DFT results

Calculations on the (110) face of Co1 Ge1 Pt1 Si1 [P4mm] (7.0 Å film) with vdW-DF-C09 yield a vacuum work function of 4.93 eV.
With GGA-PBEsol, we obtain for a neutral O vacancy (next to 3 Al) in InAl3O6 [Cm] (30-atom cell, from the pure elements) an E$_f$ of 6.66 eV.
With optB86b-vdW, we obtain for the (11$\bar{2}$0) face of C1 Ge1 Si2 [R3m] (10.1 Å film) a density of states within about 0.2 eV of the Fermi energy of 0.296 states/eV per atom.
With GGA-PBE, we obtain for PtCoCu6 [P4/mmm] (remark: doubtful) a density of states within about 0.4 eV of the Fermi energy of 0.733 states/eV per atom and a spin polarization near E$_F$ of -52.89 %.
With GGA-PBE, we obtain for substitutional cadmium on the indium site (Cd$_{\mathrm{In}}$) in As1 Ga1 In1 N1 [R3m] (1 in 7) a density of states within about 0.4 eV of the Fermi energy of 0.128 states/eV per atom.
With GGA-PBEsol, we obtain for a (0001) film of SiO2 (about 7 Å thick, with S for the outermost O) an ionization energy of 7.14 eV.
Calculations on a slab cut parallel to the (110) plane of Ni1 Ru1 (about 9 Å thick ({100} on the underlying cubic axes), with W for the outermost Ru) with GGA-PBEsol yield a density of states within about 0.2 eV of the Fermi energy of 1.320 states/eV per atom.
Calculations on AgCuS [Cmcm] with GGA-PBEsol yield an average volume per atom of 17.6 Å3/atom. Experiment gives it a volume of 18.00 Å³/atom (diffraction).
Calculations on Se3 Te1 W2 [Pmn2$_1$] with PBE+D3(BJ) yield a formation energy of -0.43 eV per atom.
With PBE+D3(BJ), we obtain for a sheet of NbSe2 [P63/mmc] (1 layer) an average nearest-neighbor distance ⟨d$_{NN}$⟩ of 2.602 angstrom, a distance between the outermost atomic planes of 3.370 angstrom and a cell parameter a of 3.433 angstrom.
Calculations on ScAlO$_3$ (scandium orthoaluminate) [R3c] with MACE-MPA-0 (machine-learned potential) (remark: without LO-TO splitting) yield a maximum zone-center phonon frequency (no LO-TO splitting) of 694 cm^-1.
Calculations on the (100) surface of NaCuSe [P4/nmm] (8.1 Å film) with r²SCAN yield an average nearest-neighbor distance ⟨d$_{NN}$⟩ of 2.542 angstrom, a slab thickness between the outermost nuclei of 6.140 angstrom and a min. internuclear distance of 2.386 angstrom.
Calculations on substitutional gallium on the tin site (Ga$_{\mathrm{Sn}}$) in Se4 Sn1 Zr1 [P$\bar{3}$m1] (1 in 4) with r²SCAN+D3(BJ) (remark: doubtful: the moment doesn't fit the electron count, so bands are partly filled on this k-mesh) yield a net spin magnetic moment per cell of 0.882 μ_B and a maximum local spin moment of 0.076 μ_B.
Calculations on a neutral Nb vacancy in Nb4CoP [P4/mcc] (24-atom cell, from the pure elements) with r²SCAN (remark: doubtful: it includes the strain energy of another functional's geometry) yield an E$_f$ of 3.08 eV.
With rev-vdW-DF2, we obtain for substitutional chlorine on the tellurium site (Cl$_{\mathrm{Te}}$) in Cd4 Se3 Te1 [P4/mmm] (1 in 4) (remark: doubtful: the average over energy may be far from the value at the Fermi level itself, and can even change the other way) a density of states within about 0.4 eV of the Fermi energy of 0.149 states/eV per atom.
Calculations on neutral antisite selenium on the antimony sublattice (Se$_{\mathrm{Sb}}$) (site 3 of 3) in In1 Sb3 Se3 Te3 [P1] (30-atom cell, from the pure elements) with PBE+D3 yield an E$_f$ of 1.11 eV.
Calculations on a neutral carbon vacancy (V$_{\mathrm{C}}$) in gamma-molybdenum monocarbide [P$\bar{6}$m2] (36-atom cell, Mo-rich) with r²SCAN yield an E$_f$ of 1.77 eV.
With GGA-PBEsol, we obtain for the (010) face of Ge1 Si5 [Imm2] (11.6 Å film, hydrogen-capped) a γ (relative to bulk and molecular H$_2$) of 0.180 J m-2.
Calculations on the (11-20) surface of MgSiN2 [R-3m] (7.1 Å film) with r²SCAN yield a CBM depth below vacuum of 2.51 eV.
With GGA-PBE, we obtain for the (11$\bar{2}$0) face of NiAs-type chromium(II) telluride [P6$_3$/mmc] (8.2 Å film) a net magnetic moment μ of 1.99 μB/atom.
Calculations on a neutral arsenic vacancy (V$_{\mathrm{As}}$) (site 5 of 8) in Al3 As8 Ga5 [P1] (32-atom cell) with MS2 (remark: doubtful) yield a net spin magnetic moment per cell of 0.444 μ_B and a maximum local spin moment of 0.058 μ_B.
With GGA-PBEsol, we obtain for the (100) face of monoclinic tungsten diphosphide (14.8 Å film) a vacuum work function of 4.66 eV.
Calculations on the (110) face of H1 In1 O2 [Pmn2$_1$] (13.6 Å film) with HSE06@PBE yield an ionization energy of 7.80 eV.
With GGA-PBEsol, we obtain for the (001) face of rock-salt caesium chloride (10.3 Å film) a computed E$_{gap}$ of 4.72 eV. When bulk CsCl (Pm-3m) is measured, the band gap is 8.3 eV.
With GGA-PBE, we obtain for LaScTa2O8 [I-4] an electron effective mass of 3.14 m_0.
With LDA, we obtain for a neutral oxygen vacancy (V$_{\mathrm{O}}$) (next to 6 Mg) in Mg2 O3 Zn1 [P$\bar{3}$m1] (under +1.2% of biaxial strain in the (0001) plane ({111} on the underlying cubic axes), 24-atom cell) an average outward displacement of the defect's nearest neighbors of 0.016 angstrom and a maximum atomic displacement in the host lattice of 0.016 angstrom.
With r²SCAN, we obtain for NbPS [Immm] a density of states within about 0.4 eV of the Fermi energy of 0.490 states/eV per atom.
With LDA, we obtain for the (11$\bar{2}$0) face of Co1 Ni1 Si4 [R$\bar{3}$m] (5.7 Å film) (remark: doubtful) a density of states within about 0.2 eV of the Fermi energy of 0.557 states/eV per atom.
Calculations on the (001) face of PbF$_2$ (lead difluoride) [P2$_1$2$_1$2$_1$] (16.1 Å film) with PW91 yield a computed minimum direct band gap of 4.224 eV. Experiment gives bulk PbF2 (cubic, Fm-3m) a band gap of 5.0 eV.
Calculations on In4 S2 Se1 Te1 [Cm] with rev-vdW-DF2 yield an electron effective mass of 0.09 m_0.
With revTPSS, we obtain for a sheet of In3Al2GaSe6 (remark: doubtful) an electron effective mass of 0.64 m_0.
With r²SCAN, we obtain for the (010) surface of Al3InP2Sb2 [Cm] (10.6 Å film) a CBM depth below vacuum of 4.28 eV.